According to DFT (PBEsol), KO₄Cl [F4̄3m] has an atomic volume of 17.6 A^3/atom. In the lab, KO4Cl (F-43m) shows a volume of 17.37 Å³/atom (diffraction).
According to MACE-MPA-0+D3(BJ) (machine-learned potential), fluorite-type SrCl₂ [Fm3̄m] has an atomic volume of 28.1 A^3/atom. In experiments on it, the volume is 28.30 Å³/atom (diffraction).
At the MACE-MPA-0 (machine-learned potential) level, GeScSbTe₄ [I4̄m2] ([001] axis strained uniaxially by +1.5%) shows an atomic volume of 31.4 A^3/atom.
At the MACE-MPA-0 (machine-learned potential) level, AgGaHf2O6 [P4/mmm] shows an atomic volume of 13.8 A^3/atom.
According to DFT (PBE), GeSiO4 [F-43m] (remark: doubtful) has an atomic volume of 19.6 A^3/atom.
At the MACE-MPA-0 (machine-learned potential) level, SnSi5C6 [Cm] shows an atomic volume of 11.5 A^3/atom.
According to DFT (PBEsol), CoNi₃Si₈ [Cmmm] has an atomic volume of 12.9 A^3/atom.
At the DFT (PBEsol) level, PdNi3 [Cmmm] shows an atomic volume of 11.6 A^3/atom.
At the DFT (LDA) level, bcc V shows an atomic volume of 12.5 A^3/atom. In experiments on it, the volume is 13.83 Å³/atom (298 K, diffraction).
At the DFT (PBEsol) level, WCoPtNi [Pmmm] (-0.8% biaxial strain in the (001) plane) shows an atomic volume of 12.6 A^3/atom.
According to DFT (PBEsol), In₄SbAs₃ [P3m1] ((0001) biaxial strain, ε = +0.8%) has an atomic volume of 30.1 A^3/atom.
At the SevenNet-l3i5 (machine-learned potential) level, Pb₆HgZnSe₈ [P2/m] shows an atomic volume of 29.6 A^3/atom.
According to EAM (force field), FeCo₃PtNi₃ [P4mm] has an atomic volume of 11.3 A^3/atom.
At the DFT (r2SCAN) level, Hg₂SeTe [P3m1] shows an atomic volume of 32.5 A^3/atom.
At the PBE+D3(BJ) level, GaTe [P6₃mc] shows an atomic volume of 29.9 A^3/atom. In experiments on GaTe (C2/m), the volume is 29.94 Å³/atom (diffraction).
At the DFT (PBEsol) level, monoclinic NaOH [P2₁/m] shows an atomic volume of 10.5 A^3/atom. When it is measured, the volume is 10.98 Å³/atom (diffraction).
At the DFT (PBEsol) level, PbSrHf₂O₆ [P4mm] shows an atomic volume of 14.0 A^3/atom.
At the PBE+D3(BJ) level, W₃ZrS₄Se₄ [P6̄m2] shows an atomic volume of 19.4 A^3/atom.
According to DFT (PBEsol), AuBiS₂ [P3m1] has an atomic volume of 26.0 A^3/atom.
At the TPSS level, Mg₂Sn₂GeO₈ [C2/m] shows an atomic volume of 12.7 A^3/atom.
At the vdW-DF2 level, LiHg5O3F5 [R3m] shows an atomic volume of 17.3 A^3/atom.
At the r2SCAN+D3(BJ) level, HfCl₄ [P2/c] shows an atomic volume of 26.8 A^3/atom. Experiment gives it a volume of 27.35 Å³/atom (diffraction).
According to PET-OMat-S (machine-learned potential), langasite-type Ba₃Ga₃Si₂NbO₁₄ has an atomic volume of 14.9 A^3/atom.
According to DFT (r2SCAN), TaNbP₂ [Imm2] (17% unlike-species pairs, Imm2 ordering) has an atomic volume of 15.8 A^3/atom.